DFT results

We ran DFT (PBEsol) on 3C-carborundum (+1.5% biaxial strain in the (001) plane, other dimensions held) (remark: without LO-TO splitting) and found that its ω_max(Γ) is 761 cm⁻¹. When unstrained SiC (3C (zinc blende), F-43m) is measured, the highest zone-centre phonon is 797.5 cm⁻¹ (292 K, FTIR reflectance).